First-principles data

## tetrataenite (FeNi), biaxial ε_∥ = +1%, (001) plane
SevenNet-l3i5 (machine-learned potential) results
atomic volume: 11.3 Å³/atom
lab value: unstrained FeNi (P4/mmm): volume = 11.49 Å³/atom (diffraction)

## BaZrIr6Si4 in P6/mmm
DFT-PBEsol results
atomic volume: 16.4 Å³/atom

## O₉Sr₃V₂W in P6₃/mmc
PBE+U results
atomic volume: 13.2 Å³/atom

## Ba2BiNbO6 in P4/mmm, at 8 GPa
DFT-PBE results
atomic volume: 15.2 Å³/atom

## BaO₆PbTi₂ in Amm2
SevenNet-0 (machine-learned potential) results
atomic volume: 13.3 Å³/atom

## rhombohedral AsF₆Na
SevenNet-0 (machine-learned potential) results
atomic volume: 14.9 Å³/atom

## ordered In₀.₅Ga₀.₂₅Al₀.₂₅N in Ama2
DFT-PBE results
atomic volume: 13.5 Å³/atom

## Al₂CdO₄ in I4̄, P = 4 GPa
PET-OMat-S+D3(BJ) (machine-learned potential) results
atomic volume: 12.9 Å³/atom